Compound & Symmetry & System & Functional & Computed band-gap energy [eV] & measured \\
\hline
Sc5IrNi4 & P4/mmm & (110) surface, 8.8 Å film & vdW-DF2 & 0.00 & - \\
AcZnAsO & P4/nmm & (101) surface, 3.8 Å film & DFT-r2SCAN & 1.79 & - \\
(010) ordered Ga₀.₈Al₀.₂P₀.₆Sb₀.₄ surface & Cm & 8.1 Å slab & DFT-HSE06 & 1.59 & - \\
(110) barium hexafluorosilicate surface & Fm3̄m & 12.1 Å slab & HISS+SOC & 8.04 & - \\
HfTeHI & R3m & - & GW (G₀W₀@PBEsol) & 2.04 & - \\
yttrium niobate & P2/c & - & BLYP & 3.43 & YNbO4 (monoclinic fergusonite, C2/c): band gap = 4.55 eV (powder, UV-vis diffuse reflectance) \\
Ti₂CrGa₂ & P4/mbm & - & PBEsol+SOC & 0.00 & - \\
dinickel silicide & P4/nmm & - & DFT-HSE06 & 0.00 & Ni2Si (Pnma): band gap = 0 eV (metallic, no gap) \\
(101) ScV₂Ga₄ surface & I4/mmm & 16.0 Å slab & DFT-PBEsol & 0.00 & - \\
(110) Ba₂IrAuGe surface & P4/nmm & 6.5 Å slab & DFT-HSE06 & 0.00 & - \\
Hf₈Al & I4/mmm & - & TASK & 0.00 & - \\
EuAuZn₂Ge & Fmm2 & - & DFT-HSE06 & 0.00 & - \\